Simulation summary

Formula	Space group	Case	Method	Remark	Result	experimental value
Hf5VRu4	P4/mmm	-	PET-OMat-S (machine-learned potential)	not the ground state; without LO-TO splitting	ω_max(Γ) 223 1/cm	-
Ni6 Ta2 V1 Zn3	Cmmm, #65	-	DFT-r2SCAN	-	avg. distance from Ta to its 12 NNs 2.661 Å	-
Br2 O1 Y2	-	neutral vacancy on the Y sublattice (13-fold site) in a sheet, 20-atom cell	DFT-r2SCAN	-	calculated maximum gap around the Fermi energy 1.983 eV; calculated gap between the highest occupied and lowest unoccupied levels 0.000 eV	-
Al5 Pt4 Rh1(101) surface	P4/m, #83	11.3 Å film	DFT-r2SCAN	-	surface formation energy 1.63 J m⁻²	-
Cd1 Hg1 S2(10-10) surface	R-3m, #166	5.9 Å film	DFT-r2SCAN	-	ionization potential 4.60 eV	-
Cd1 Cs1 Li1 O2(010) surface	P-1, #2	11.2 Å film	DFT-HSE06	-	electron affinity (EA) 1.73 eV	-
Al1 Ga2 N3	P-4m2, #115	C substitutional on N (site 1 of 3), 1 in 24	DFT-r2SCAN	doubtful	total spin moment per cell 0.333 μB; largest local spin magnetic moment μ_spin 0.133 μB	-
Co1 Ni1	P2/m, #10	-	DFT-PBEsol	-	average DOS within approximately ±0.4 eV of the Fermi level 1.152 states/eV per atom; near-EF spin polarization -64.57 %; largest local spin magnetic moment μ_spin 1.699 μB	Co1 Ni1 (alloy, Fm-3m): ordered moment = 1.8 μB (for Co, neutron diffuse scattering)
Cr3 Mn1 Ta2	Cmmm, #65	-	PET-OMat-S (machine-learned potential)	-	aggregate shear-wave velocity VS 2.763 km s⁻¹; θD^el 377.7 K	-
As2 Ni7 Te1(100) surface	I4/mmm, #139	7.6 Å film	BEEF-vdW	-	average DOS within approximately ±0.2 eV of the Fermi level 0.768 states/eV per atom	-
MgCo	Fd-3m	neutral Co vacancy (site 1 of 2), 24-atom cell	DFT-r2SCAN	-	average outward displacement of the defect's nearest neighbors -0.065 Å; largest displacement magnitude among host-lattice atoms 0.066 Å	-
Sb6 Y5 Zr1	C2/m, #12	-	DFT-r2SCAN	-	lattice constant a 7.519 Å; cell parameter along the b axis 13.01 Å; unit cell dimension c 7.512 Å	-
BaCaNi4Ge2	P-6m2	(11-20) surface, 8.1 Å film	HSE12s	-	calculated energy band gap 0.00 eV	-
Au8 V1(110) surface	I4/mmm, #139	12.3 Å film	DFT-r2SCAN	not the ground state	largest local spin magnetic moment μ_spin 2.568 μB	-
Ba1 Ga1 Ge1 Pb1 Pt1	Aem2, #39	-	PET-OMAD-S (machine-learned potential)	-	volume per atom 23.8 A^3/atom	-
Al2 Cu4 Zr3	C2/m, #12	-	DFT-PBEsol	-	volume per atom 16.1 A^3/atom	-
Ir1 O1 Ti3	Cmcm, #63	Mn substitutional on Ir, 1 in 6	DFT-HSE06	-	average DOS within approximately ±0.4 eV of the Fermi level 0.387 states/eV per atom	-
Ag1 Br4 H2 Rb1(010) surface	I222, #23	8.1 Å film	DFT-HSE06	doubtful: the cells may differ in a second way, such as a distortion that only some of them made, so their differences needn't come from the stated change	surface formation energy 0.01 J m⁻²	-
Ta3Al2C	P4132	(001) surface, 3.5 Å film	r2SCAN+SOC	-	work function φ 3.98 eV	-
Ba3 Fe2 Mg1 O9	P-3m1, #164	-	DFT-r2SCAN	doubtful	calculated maximum gap around the Fermi energy 0.646 eV; calculated gap between the highest occupied and lowest unoccupied levels 0.646 eV	-
TiMoS3Te	P3m1	Bi substituting for Mo (next to 6 S), 1 in 6	HSE06+D3(BJ)	doubtful: it includes the strain energy of another functional's geometry	substitutional energy 4.18 eV	-
ZrTa3Ga2	Fmm2	Sn substituting for Ta (next to 4 Ga, 8 Ta and 3 Zr), 1 in 18	DFT-PBEsol	-	average DOS within approximately ±0.4 eV of the Fermi level 0.495 states/eV per atom	-
Al1 Bi1 F6	R-3, #148	Sn substitutional on Bi, 1 in 4	DFT-PBEsol	-	substitutional energy 0.97 eV	-
L12 TiIr3	Pm-3m	Zr substituting for Ti, 1 in 8	r2SCAN+D3(BJ)+SOC	-	average DOS within approximately ±0.4 eV of the Fermi level 0.677 states/eV per atom	-